Computed values

crystal & symmetry & case & method & bulk modulus B [GPa] & lab value \\
\hline
magnesium germanium nitride & P3m1, No. 156 & - & LDA & 139 & - \\
Ti$_{2}$CuAl & P4/mmm, No. 123 & - & PBEsol & 131 & - \\
RuIrAgCu & P3m1, No. 156 & - & PBEsol & 219 & - \\
AlBNAs & R3m, No. 160 & - & PET-OMat-S (machine-learned potential) & 143 & - \\
ordered WGe$_{0.5}$Si$_{1.5}$ & P4mm, No. 99 & - & PBEsol & 221 & - \\
Zn4TeS3 & P-43m & - & PBEsol & 69 & - \\
RbSnAs & P63mc & - & PBEsol & 27 & - \\
KYS$_{2}$ & R$\bar{3}$m, No. 166 & +0.75% biaxial strain in the (0001) plane & PBEsol & 45 & - \\
osbornite (titanium nitride) & - & at 5 GPa & PBEsol & 323 & TiN (Fm-3m) at ambient pressure: bulk modulus 292 GPa \\
Cs$_{2}$GeH$_{6}$ & Fm$\bar{3}$m, No. 225 & - & PBEsol & 18 & - \\
ordered Cs$_{0.75}$Rb$_{0.25}$Br & Pm$\bar{3}$m, No. 221 & - & PBE & 11 & - \\
zincblende zinc telluride & - & - & PBEsol & 52 & bulk modulus 51 GPa (zincblende) \\
ordered SrTe$_{0.5}$S$_{0.5}$ & P4/mmm, No. 123 & - & PBEsol & 42 & - \\
rocksalt sodium hydride & - & at 6 GPa & PBE & 44 & NaH (Fm-3m): bulk modulus 19.4 GPa (powder, high-pressure X-ray diffraction) \\
ScGaPAs & R3m, No. 160 & on the lattice of InGaPAs & PET-OMAD-S (machine-learned potential) & 67 & - \\
zinc-blende HgSe & F-43m & at 2 GPa & PBEsol & 61 & HgSe (zincblende, F-43m) at ambient pressure: bulk modulus 51.7 GPa \\